Computed values

crystal  space group  theory  cell volume per atom [Å3/atom]  measured
cubic NiAu6Zn intermetallic  Fm-3m, No. 225  r2SCAN  16.2  -
Zr5CSb3  Pnma  r2SCAN  21.9  -
trigonal AgTaTeO6  P312, No. 149  r2SCAN  13.8  -
tetragonal MgAu2SiS4  I-42m, No. 121  r²SCAN+rVV10  21.0  -
trigonal Sb2Te3  P-3c1, No. 165  r²SCAN+rVV10  34.2  Sb2Te3 (R-3m): volume = 31.24 Å³/atom (diffraction)
orthorhombic Ni2RuRe3O11F  Amm2, No. 38  r2SCAN  10.7  -
tetragonal lithium silver gallium telluride (Li7AgGa8Te16)  P-4, No. 81  r2SCAN  30.1  -
cubic Ge4Re3Te3  Im-3m, No. 229  r²SCAN+rVV10  19.0  -
orthorhombic tungsten molybdenum boride (WMo2B2)  Pmmn, No. 59  r2SCAN  11.4  -
orthorhombic tantalum cobalt nickel germanide (Ta2CoNiGe2)  Pmn21, No. 31  r2SCAN  13.9  -
trigonal Co(IO3)2  P3, No. 143  r²SCAN+U  14.4  -
tetragonal Nb3NiIr4 intermetallic  I4/mmm, No. 139  BEEF-vdW  15.4  -
RbOsO4  Pbcn  r²SCAN+rVV10  19.1  -
NaMg4Ta4WRu2  P4/mmm  PBEsol  18.9  -
rhombohedral hafnium nitride (Hf6N)  R-3, No. 148  r2SCAN  19.6  -
triclinic TiSi2O6  P-1, No. 2  r2SCAN  12.6  -